Calculated properties

A neutral Th interstitial in Th2SbN2 (I4/mmm) (under -2% of biaxial strain in the (001) plane, 25-atom cell) was studied in DFT-r2SCAN, where its density of states within about 0.4 eV of the Fermi level equals 0.210 states/eV per atom. Within DFT-PBEsol, a (010)-oriented film of CoFe (about 10 Å thick ({110} on the underlying cubic axes), with Ru for the outermost Fe) is found to have a mean distance to the nearest neighbour of 2.401 Å, a height between the outermost atoms of 8.250 Å and a distance from a replaced site to the nearest atom of the rest of the film of 2.417 Å. Within DFT-PBEsol, a two-dimensional (2D) nanosheet of C (carbon) is found to have a lattice constant a of 2.459 Å and a height between the outermost atoms of 0.000 Å. Al5P3Sb2 (Cm, no. 8) was studied in DFT-r2SCAN, where its density equals 3.300 g/cm³, its mean distance to the nearest neighbour equals 2.431 Å, its lattice constant a equals 13.44 Å, its lattice constant b equals 4.066 Å, its lattice constant c equals 9.976 Å and its β of the conventional cell equals 119.5 °. WN (P63mc) was studied in PET-OMAD-S (machine-learned potential), where its volume equals 11 Å³/atom. Measurements on WN (P-6m2) find a volume of 10.23 Å³/atom (diffraction). Within DFT-r2SCAN, WMo2VO8 (Cm, no. 8) (remark: doubtful) is found to have a density of states within about 0.4 eV of the Fermi level of 0.163 states/eV per atom. Within DFT-PBE, a two-dimensional (2D) nanosheet of WTe2 (tungsten(IV) telluride) is found to have a work function of 4.4 eV. A Hf_Sc center in YScTa2O8 (P2, no. 3) (1 in 4) was studied in DFT-r2SCAN (remark: doubtful), where its substitution energy equals 1.8 eV. Within MACE-MPA-0+D3(BJ) (machine-learned potential), In3AlGa2Se6 (Cm, no. 8) (remark: doubtful: it relaxed to a cell whose proportions differ from the given one's by over 8%) is found to have a bulk modulus of 23 GPa. Within DFT (LDA), a two-dimensional (2D) nanosheet of 1T-SnSSe (4 layers) (remark: doubtful) is found to have an ionization energy of 6.6 eV. The (110) surface of MnCo3 (Pmmm) (4.0 Å film) was studied in vdW-DF (remark: doubtful: the cells may differ in a second way, such as a distortion that only some of them made, so their differences needn't come from the stated change), where its density of states within about 0.2 eV of the Fermi level equals 1.036 states/eV per atom, its spin polarisation near the Fermi level equals -70.62 % and its largest spin moment on one atom equals 3.857 μB. A Si_Al center in Be2Ir4GaAl (R-3m, no. 166) (1 in 4) was studied in DFT (LDA) (remark: doubtful: the average over energy may be far from the value at the Fermi level itself, and can even change the other way), where its density of states within about 0.4 eV of the Fermi level equals 0.253 states/eV per atom. ZrVCoSi2 (I-4m2, no. 119) was studied in DFT-PBEsol, where its lattice constant a equals 3.721 Å and its lattice constant c equals 10.35 Å. The (100) surface of InGaSeTe (C2) (12.7 Å film) was studied in HSE06@PBE, where its electron affinity equals 4.2 eV. A Ni_Al center in GaAlPSb (Cm, no. 8) (under -1.5% of biaxial strain in the (10-10) plane (on the ordered crystal's own axes), 1 in 9) was studied in DFT-HSE06, where its calculated gap between filled and empty levels equals 0.000 eV, its net spin moment of the cell equals 1 μB and its largest spin moment on one atom equals 0.844 μB. A Ge_P center in Zn2PI (R3m, no. 160) (1 in 7) was studied in DFT-PBEsol, where its lattice constant a equals 4.037 Å, its lattice constant c equals 21.60 Å, its mean distance from the doped site to its 4 nearest neighbours equals 2.403 Å and its change in volume per atom equals 1.274 %.